PBEsol predicts that Sb substituting for Sn (next to 3 Au, 2 Pd and 2 Sn) in InPdAu3Sn3 in Pm (8.33% Sb) (remark: doubtful: the cells may differ in a second way, such as a distortion that only some of them made, so their differences needn't come from the stated change) has a lattice parameter along the a axis of 5.427 angstrom, a lattice parameter b of 4.343 angstrom, a c of 14.55 angstrom, a ⟨d⟩ from the doped site to its 7 NNs of 2.900 angstrom and a change in average atomic volume of -0.456 %. r2SCAN gives Mo6C5 in C2/m a lattice parameter along the a axis of 5.362 angstrom, a lattice parameter b of 9.347 angstrom and a c of 5.305 angstrom. r2SCAN predicts that SnGe in Imm2, #44 has a lattice parameter along the a axis of 4.333 angstrom, a lattice parameter b of 4.340 angstrom and a c of 30.68 angstrom. PBE predicts that Cu-site Hg (Hg_{Cu}) in GaAlCu2O4 in P-3m1, #164 (1 out of 8) has a lattice parameter along the a axis of 2.955 angstrom, a c of 11.73 angstrom, a ⟨d⟩ from the doped site to its 2 NNs of 2.182 angstrom and a change in average atomic volume of 2.674 %. PBEsol gives KCsH2F4 in I422, #97 a lattice parameter along the a axis of 5.925 angstrom, a c of 7.322 angstrom, a crystal density of 3.230 g/cm3, an average nearest-neighbor distance of 1.596 angstrom and a smallest interatomic separation of 1.148 angstrom. PBEsol predicts that MoTa in Cmmm, #65 has a lattice parameter along the a axis of 3.195 angstrom, a lattice parameter b of 4.602 angstrom, a c of 4.436 angstrom, a crystal density of 14.10 g/cm3, an average nearest-neighbor distance of 2.734 angstrom and a smallest interatomic separation of 2.734 angstrom. PBEsol predicts that NiCoGeSi in Pmm2, #25 has a lattice parameter along the a axis of 2.974 angstrom, a lattice parameter b of 3.344 angstrom and a c of 4.754 angstrom. PBEsol gives HgCdSSe in R3m, #160 a lattice parameter along the a axis of 4.232 angstrom, a c of 20.75 angstrom, a crystal density of 6.562 g/cm3, an average nearest-neighbor distance of 2.568 angstrom and an average distance between S and its 4 nearest neighbours of 2.552 angstrom. r2SCAN predicts that Ti3NbN4 in Cmmm has a lattice parameter along the a axis of 6.074 angstrom, a lattice parameter b of 8.573 angstrom and a c of 3.025 angstrom. PBEsol predicts that As substituting for S (next to 4 Cd and 2 Sn) in Cd3SnS4 in Cmmm (25% As) has a lattice parameter along the a axis of 7.764 angstrom, a lattice parameter b of 10.94 angstrom, a c of 3.884 angstrom, a ⟨d⟩ from the doped site to its 6 NNs of 2.730 angstrom and a change in average atomic volume of 0.604 %. r2SCAN predicts that BaAlGe in P-6m2 has a lattice parameter along the a axis of 4.349 angstrom, a c of 5.202 angstrom, a crystal density of 4.617 g/cm3, an average nearest-neighbor distance of 2.879 angstrom and an average distance between Ge and its 3 nearest neighbours of 2.511 angstrom. When it is measured, a = 4.351, c = 5.14 Å (experimental lattice constant quoted from Evans et al.). PBEsol gives Cl-site Te (Te_{Cl}) in Cs4F2ICl in P4/m, #83 (1 out of 4) a lattice parameter along the a axis of 8.503 angstrom, a c of 4.019 angstrom, a ⟨d⟩ from the doped site to its 8 NNs of 3.773 angstrom and a change in average atomic volume of 3.966 %.